Computed values

[HSE06 hybrid DFT] rutile GeO2 (space group P42/mnm), Ni substituting for Ge, 1 in 16 (remark: doubtful): theoretical largest energy gap near the Fermi level = 2.357 eV; vs experimental value: undoped GeO2 (rutile, P42/mnm): band gap = 4.6 eV (single crystal, spectroscopic ellipsometry)
[DFT (PBEsol)] La2PtCu3Al4 (space group #21), Hg-on-Al substitution (HgAl) (site 2 of 3), 1 in 12: substitutional energy = 0.49 eV